Crystal; Symmetry; Case; Theory; Remark; Result; measured
NiAuCu2Zn4; R-3m; -; r2SCAN meta-GGA; -; electronic DOS in a window of about ±0.4 eV centered on the Fermi energy 0.278 states/eV per atom; -
La2MnPt3As4; P-4m2; neutral As vacancy (site 3 of 3), 30-atom cell; DFT (PBEsol); not the ground state; "electronic DOS in a window of about ±0.4 eV centered on the Fermi energy 0.473 states/eV per atom; spin polarisation near the Fermi level -13.31 %; total spin moment m_s of the cell 11.74 μB; max. atomic spin moment m_s 3.694 μB"; -
ZnPdF6; #148; (11-20) face, 12.5 Å film; DFT-LDA; doubtful: it includes the strain energy of another functional's geometry; surface formation energy 0.85 J m⁻²; -
Ca3Sr4; -; (110) film, about 10 Å thick ({110} on the underlying cubic axes), with Y for the outermost Ca; HSE06 hybrid DFT; -; E_vac − E_F 2.70 eV; -
cubic boron arsenide; #216; boron-site antimony (Sb_B), 1 in 27; DFT (PBEsol); -; substitution energy E_sub 5.11 eV; -
TiNb; Pm-3m; (110) surface, 13.7 Å film; DFT (PBEsol); -; E_vac − E_F 4.61 eV; -
Ir6FeW; #123; iridium-site gold (Au_Ir) (site 2 of 2), 1 in 24; r2SCAN meta-GGA; -; substitution energy E_sub 1.19 eV; -
SnCuCa; #189; -; PET-OMAD-S (machine-learned potential); -; volume per atom 21.0 A^3/atom; -
RuTaLiSi; #216; (110) face, 19.1 Å film; DFT (PBEsol); -; surface formation energy 2.40 J m⁻²; -
FeSi2 (iron disilicide); #123; (001) face, 20.4 Å film; DFT-LDA; -; E_vac − E_F 5.65 eV; FeSi2 (Cmce): work function 4.7 eV (film, ultraviolet photoelectron spectroscopy)
NbMo2ReS8; Pmm2; N substituting for S (next to 1 Mo and 2 Nb), 1 in 16; r2SCAN+D3(BJ); -; electronic DOS in a window of about ±0.4 eV centered on the Fermi energy 0.364 states/eV per atom; -
LiAuH2; R-3m; (11-20) surface, 4.7 Å film; optB86b-vdW; doubtful: it includes the strain energy of another functional's geometry; surface formation energy 0.52 J m⁻²; -
Y3CTe; #63; (100) face, 7.6 Å film; r2SCAN+SOC; doubtful: the average over energy may be far from the value at the Fermi level itself, and can even change the other way; electronic DOS in a window of about ±0.2 eV centered on the Fermi energy 0.492 states/eV per atom; -
Ga2Mg5Ba; #71; (100) face, 11.2 Å film; DFT-LDA; -; electronic DOS in a window of about ±0.2 eV centered on the Fermi energy 0.549 states/eV per atom; -
Ga3Ag4MgSr2; #115; neutral gallium vacancy defect (Vac_Ga) (4-fold site), 30-atom cell, from the pure elements; r2SCAN+D3(BJ)-ATM; -; ΔE_f 1.47 eV; -
Ba2SI2; #12; -; HSE06+D3; doubtful; effective mass of electrons 0.82 mₑ; -